Q: What does PBEsol give for Lu3RuGa2Zn3 [P-62m, No. 189]?
A: The formation enthalpy is -0.42 eV/atom.

Q: What does PBEsol give for Fe8Co4SiGe3 [P-43m, No. 215]?
A: The formation enthalpy is -0.25 eV/atom.

Task: estimate the MS-PBEl result for Ca2RuTaO6 [C2/m] (remark: doubtful: it includes the strain energy of another functional's geometry).
Answer: formation enthalpy -2.40 eV/atom

Task: estimate the PBEsol result for Ta3Ni4 [I4/mmm].
Answer: formation enthalpy -0.29 eV/atom

Task: estimate the r2SCAN+SOC result for Sc3Ga2Al2N7 [R3m, No. 160] (remark: doubtful: it includes the strain energy of another functional's geometry).
Answer: formation enthalpy -1.34 eV/atom

Q: What does optPBE-vdW give for InAl2B2Sb4P [Imm2] (remark: doubtful: it includes the strain energy of another functional's geometry)?
A: The formation enthalpy is 0.08 eV/atom.

Q: What does r²SCAN give for LiHg2InS4 [Pmn2_1, No. 31]?
A: The formation enthalpy is -0.69 eV/atom.

In the lab, HgS (phase not stated) shows a formation enthalpy of -0.302 eV/atom (298 K).
Q: What does PET-OMAD-S (machine-learned potential) give for HgS [R3m, No. 160]?
A: The formation enthalpy is -0.19 eV/atom.

Q: What does PET-OMAD-S (machine-learned potential) give for Hf4ZrRh [P4/mmm, No. 123]?
A: The formation enthalpy is -0.27 eV/atom.

Q: What does r2SCAN+D3(BJ)-ATM give for Cs2CdSnTeSe3 [Cmm2, No. 35] (remark: doubtful: it includes the strain energy of another functional's geometry)?
A: The formation enthalpy is -0.96 eV/atom.

Task: estimate the HSE06 result for In5Al3As4Sb4 [R3m, No. 160].
Answer: formation enthalpy -0.31 eV/atom

Q: What does PBEsol give for IrHgSe4 [P2/m, No. 10]?
A: The formation enthalpy is -0.20 eV/atom.

Task: estimate the MACE-MPA-0 (machine-learned potential) result for HfNbMn3Ge4 [Fmm2, No. 42].
Answer: formation enthalpy -0.29 eV/atom

Experimentally, TiSb (P63/mmc) has a formation enthalpy of -126.6 kJ/mol (powder, 298 K, high-temperature direct synthesis calorimetry).
Q: What does HSE06 give for TiSb [P2_13, No. 198]?
A: The formation enthalpy is -0.57 eV/atom.

Q: What does HSE06+D3(BJ) give for LiCoCl3 [Cmc21] (spins ferromagnetic) (remark: doubtful: it includes the strain energy of another functional's geometry)?
A: The formation enthalpy is -1.61 eV/atom.

Q: What does LAK give for MgZn3Po4 [P-43m] (remark: doubtful: it includes the strain energy of another functional's geometry)?
A: The formation enthalpy is -0.42 eV/atom.

Q: What does PBEsol give for NiAg8 [I4/mmm, No. 139]?
A: The formation enthalpy is 0.08 eV/atom.

Task: estimate the MACE-MPA-0 (machine-learned potential) result for AsSb [P63mc] (remark: doubtful: it includes the strain energy of another functional's geometry).
Answer: formation enthalpy 0.16 eV/atom

Q: What does MACE-MPA-0 (machine-learned potential) give for Sc6ZrTiO2 [Cm]?
A: The formation enthalpy is -1.20 eV/atom.

Q: What does r2SCAN+D3(BJ) give for YSeF [C2/m, No. 12]?
A: The formation enthalpy is -3.18 eV/atom.

Task: estimate the HSE06 result for Hf3ZrSb2As2 [P-3m1] (P-3m1 order with 20% unlike pairs) (remark: doubtful: it includes the strain energy of another functional's geometry).
Answer: formation enthalpy -1.01 eV/atom

Q: What does r2SCAN+rVV10 give for TaNb3Pd2Si4 [Cm, No. 8] (remark: doubtful: it includes the strain energy of another functional's geometry)?
A: The formation enthalpy is -0.69 eV/atom.

Q: What does SG4 give for ZnIn2PbAs4 [I-42m, No. 121]?
A: The formation enthalpy is -0.03 eV/atom.

Q: What does optB88-vdW give for Mg2Zn5Se2Te5 [R3m]?
A: The formation enthalpy is -0.63 eV/atom.